Calculated properties

Formula  Symmetry  System  Functional  Average volume per atom [A^3/atom]  experimental value
3C-SiC  F-43m  +1.2% uniaxial strain along [110]  PET-MAD-S 1.6 (machine-learned potential)  10  unstrained SiC (F-43m): volume = 10.35 Å³/atom (diffraction)